Task: estimate the G0W0@r2SCAN result for AgVO2(IO3)2 [Pccn] (on the r2SCAN structure).
Answer: theoretical band gap 3.08 eV

Q: What does r2SCAN0 give for rhombohedral RbTbSe₂ (rubidium terbium selenide) [R3̄m, #166] (remark: 4f levels left out)?
A: The theoretical band gap is 3.65 eV.

Measurements on ZnIn2Te4 (I-4) find a band gap of 1.4 eV (indirect, photoconductivity).
Task: estimate the evGW0 result for defect chalcopyrite zinc indium telluride (geometry optimized at the r²SCAN+rVV10 level).
Answer: theoretical band gap 2.03 eV

Task: estimate the PBE0 result for cubic potassium niobate.
Answer: theoretical band gap 3.60 eV

Experiment gives OsSb2 (Pnnm) a band gap of 0.21 eV (powder, 298 K, diffuse reflectance).
Task: estimate the B3LYP result for marcasite-type osmium diantimonide (structure relaxed at the r²SCAN level).
Answer: theoretical band gap 1.25 eV

In the lab, Zn2SiO4 (R-3) shows a band gap of 5.4 eV (willemite).
Q: What does LDA give for zinc silicate-I?
A: The theoretical band gap is 2.99 eV.

In experiments on NaVO3 (C2/c), the band gap is 3.1 eV (powder, 295 K, diffuse reflectance).
Q: What does HSE06+D3 give for α-sodium metavanadate?
A: The theoretical band gap is 5.00 eV.

Q: What does HSE06 give for orthorhombic FeLa₄Sb₂Se₁₀ [Pbcm, #57] (geometry optimized at the r²SCAN+rVV10 level)?
A: The theoretical band gap is 1.74 eV.

Measurements on Os2Si3 (Pbcn) find a band gap of 2.3 eV (direct, approximate).
Task: estimate the r2SCANh result for orthorhombic Os₂Si₃ (osmium sesquisilicide) [Pbcn, #60].
Answer: theoretical band gap 1.43 eV

Experiment gives CoSb3 (Im-3) a band gap of 0.03 eV (skutterudite, ultraviolet photoemission spectroscopy).
Task: estimate the PBE0 result for cobalt triantimonide skutterudite.
Answer: theoretical band gap 1.23 eV

Q: What does r2SCANh give for trigonal Cs₂HfF₆ (cesium hexafluorohafnate) [P3̄m1, #164]?
A: The theoretical band gap is 9.32 eV.

Q: What does LC-ωPBE give for α-cobalt(II) iodide (at the r2SCAN+U+rVV10 geometry)?
A: The theoretical band gap is 7.57 eV.

Q: What does r2SCANh give for enargite-type copper thiophosphate (structure relaxed at the r²SCAN level)?
A: The theoretical band gap is 2.07 eV.

Q: What does CAM-B3LYP give for ferberite (iron tungstate) (at the r2SCAN+U geometry)?
A: The theoretical band gap is 5.57 eV.

Task: estimate the HSE06+D3 result for orthorhombic lithium borohydride.
Answer: theoretical band gap 8.18 eV

In the lab, Nd4InSbS9 (tetragonal) shows a band gap of 2.12 eV.
Task: estimate the LC-ωPBE result for Nd4InSbS9 [P43212] (on the r2SCAN structure) (remark: 4f levels left out).
Answer: theoretical band gap 7.92 eV

Measurements on La2Ti2O7 (P21) find a band gap of 3.8 eV (monoclinic perovskite).
Task: estimate the revPBE result for monoclinic La₂Ti₂O₇ (lanthanum dititanate) [P2₁, #4].
Answer: theoretical band gap 3.04 eV

Task: estimate the r2SCAN+D3 result for MnV2O4 [Fd-3m] (remark: D3 may have made this false).
Answer: theoretical band gap 0.20 eV

As measured, Tl2Hg3S4 (C2/c) has an optical gap of 2.05 eV (at an unstated temperature).
Task: estimate the HSE06 result for monoclinic Tl₂Hg₃S₄ (thallium mercury sulfide) [C2/c, #15] (geometry optimized at the r²SCAN+rVV10 level).
Answer: theoretical band gap 2.32 eV

In experiments on Pb5S2I6 (C2/m), the optical gap is 2.0 eV (approximate value, reflection spectra).
Task: estimate the an optimally tuned hybrid with spin-orbit coupling result for Pb5S2I6 [C2/m] (on the r2SCAN+rVV10 structure).
Answer: theoretical band gap 2.42 eV

Experimentally, Bi4Si3O12 (I-43d) has an optical gap of 4.35 eV (single crystal, transmission cut-off wavelength).
Task: estimate the HSE06 result for eulytite (bismuth orthosilicate).
Answer: theoretical band gap 5.37 eV

In the lab, ClInS4Sb2 (C2/m) shows a band gap of 1.8 eV (UV-vis diffuse reflectance).
Q: What does an optimally tuned hybrid with spin-orbit coupling give for monoclinic ClInS₄Sb₂ [C2/m, #12] (geometry optimized at the r²SCAN+rVV10 level)?
A: The theoretical band gap is 2.16 eV.

In the lab, GeS (Pnma) shows a band gap of 1.8 eV (orthorhombic).
Task: estimate the G0W0@r2SCAN, plus r2SCAN's shift by spin-orbit coupling result for orthorhombic germanium monosulfide [Pnma, #62] (geometry optimized at the r²SCAN+rVV10 level).
Answer: theoretical band gap 1.83 eV

As measured, B6P (R-3m) has a band gap of 3.4 eV (rhombohedral, 298 K, indirect).
Q: What does revTPSS give for rhombohedral B₆P (boron subphosphide) [R3̄m, #166]?
A: The theoretical band gap is 2.47 eV.

In experiments on HoMnO3 (P63cm), the optical gap is 1.35 eV (powder, absorption edge).
Q: What does B3LYP give for hexagonal holmium manganite [P6₃cm, #185] (remark: 4f levels left out)?
A: The theoretical band gap is 2.90 eV.

Q: What does HSE06 give for pyrite-type MnSe2 [Pa-3]?
A: The theoretical band gap is 1.73 eV.

Measurements on ClNbO8Pb2Se2 (monoclinic) find a band gap of 3.67 eV.
Task: estimate the G0W0@HSE06 result for monoclinic ClNbO₈Pb₂Se₂ [P2₁, #4] (structure relaxed at the r²SCAN level).
Answer: theoretical band gap 4.72 eV

Q: What does r2SCAN0 give for TlTiO(PO4) [Pna21]?
A: The theoretical band gap is 5.01 eV.

In experiments on BiMnO3 (C2/c), the band gap is 0.9 eV (monoclinic distorted perovskite, powder, soft X-ray emission and absorption).
Task: estimate the PBE+D3 result for BiMnO3 [C2/c].
Answer: theoretical band gap 0.00 eV

Q: What does r2SCANh give for hexagonal BaMnO₃ (barium manganite) [P6₃mc, #186]?
A: The theoretical band gap is 3.68 eV.

Q: What does mBJ give for orthorhombic O₁₈Se₅Sr₂V₃ [Pnma, #62] (at the r2SCAN+U geometry)?
A: The theoretical band gap is 3.45 eV.

Q: What does PBE0 give for NaBa2Cu3S5 [C2/m]?
A: The theoretical band gap is 2.40 eV.